DFT results

When mercury sulfide (HgS) [P6_3mc, No. 186] is calculated with hybrid DFT (HSE06), the calculated band gap is 0.40 eV. In experiments on HgS (P3221), the band gap is 2.0 eV.

When Sc5C2N2 [R-3m, No. 166] (no spin) is calculated with DFT (r2SCAN), the density is 3.70 g/cm³, the cohesive energy is 6.17 eV/atom and the states at Fermi level is 0.445 per eV per atom.

We ran r²SCANh on Cd8Sn4Ge4BiP15 [P1, No. 1] and found that its calculated band gap is 1.25 eV.

We ran r²SCAN+rVV10 on the SrTeO4(11-1) surface [P2_1/c, No. 14] and found that its surface energy is 0.80 J/m2.

When the Sc-Ni compound ScNi31 [I4/mmm, No. 139] is calculated with DFT (r2SCAN), the largest atomic moment is 0.83 μB, the magnetisation is 0.72 T, the size of the spin polarisation at Fermi level is 74 % and the lead of parallel spins over the best other order is 30 meV per magnetic atom.

We ran DFT (r2SCAN) on lithium tantalum rhenium oxide (Li18Ta17ReO36) [Cm, No. 8] and found that its energy of formation is -2.51 eV/atom.

We ran DFT (r2SCAN) on neutral V_Pt in Pt2SeS [P-4m2, No. 115] and found that its change of the net moment by a vacancy is 0.00 μB.

When magnesium zirconium nitride (MgZr2N3) [Pnma, No. 62] (temperature: 1600) is calculated with PET-MAD, by classical dynamics, the mean linear thermal expansion from 300 K to 1600 K in dynamics under a universal potential is 9.3 10⁻⁶/K.

When GeAs4Se8 [F-43m, No. 216] is calculated with r²SCAN+rVV10, the calculated least direct gap is 1.14 eV.

We ran DD-r²SCANH with spin-orbit coupling on indium gallium selenide (InGa3Se4) [P6_3mc, No. 186] and found that its excess of the least direct gap over the band gap by DD-r2SCANH is 0.00 eV.

We ran DFT (r2SCAN) on the (10-13) face of scandium gold germanide (ScAuGe) [P6_3mc, No. 186] and found that its surface energy is 1.30 J/m2.

We ran hybrid DFT (HSE06) on samarium scandium oxide (SmScO3) [Pnma, No. 62] (remark: 4f levels left out) and found that its calculated band gap is 6.25 eV. When SmScO3 (Pnma) is measured, the optical gap is 5.55 eV (from extrapolating the direct absorption edge, at an unstated temperature, by spectroscopic ellipsometry, on a film).

When rubidium molybdenum chloride (Rb3Mo2Cl9) [P6_3/mmc, No. 194] is calculated with r²SCAN+U+rVV10, the density is 3.34 g/cm³ and the energy above competing phases is -53 meV/atom.

When the (100) surface of Cu2HgIn2S5 [C2221] is calculated with HSE06, as a correction to r²SCAN+rVV10, the ionisation energy by HSE06 at the most stable face is 5.21 eV and the electron affinity by HSE06 is 4.08 eV.

When scandium indium aluminum nitride (ScIn24Al7N32) [P1, No. 1] is calculated with r²SCANh, the volume is 14.2 Å³/atom.

When the Y-Mn-Ga compound YMn2Ga5 [I4/mmm, No. 139] is calculated with DFT (r2SCAN), the energy of formation is -0.37 eV/atom.

We ran r²SCAN+rVV10 on BiSbTe [P3m1, No. 156] and found that its volume is 33.4 Å³/atom.

We ran DFT (r2SCAN) on TiMnPt2 [P4/mmm] and found that its bulk modulus is 194 GPa.

We ran DFT (r2SCAN) on Y3Sc2Zr3N8 [R-3m] and found that its net moment is 0.00 μB/atom.

We ran r²SCAN+U on Ba3FeSbO7 [Cmcm] (element: Li) and found that its mean binding energy of Li in the voids is 0.64 eV, its mean voltage on filling with Li is 0.64 V, its swelling on filling with Li is 16.2 % and its energy above rivals once filled with Li is 65 meV per atom.

When sodium zinc germanide (NaZnGe) [P2_1/c, No. 14] is calculated with DFT (r2SCAN), the shear modulus is 22 GPa and the Young's modulus is 55 GPa.

When calcium zirconium oxide (Ca2Zr3O8) [C2/m, No. 12] is calculated with SCAN, the volume is 14.2 Å³/atom.

We ran r²SCAN+rVV10 on dysprosium copper tin selenide (Dy3CuSnSe7) [P6_3, No. 173] (remark: 4f levels left out) and found that its calculated band gap is 1.38 eV.

We ran the study of adsorption in HSE06+D4 (starting from r²SCAN's structures) on the (201) face of Ca-Pd-Bi compound CaPd3Bi2 [C2/m, No. 12] and found that its adsorption energy of S by HSE06+D4 is -1.39 eV.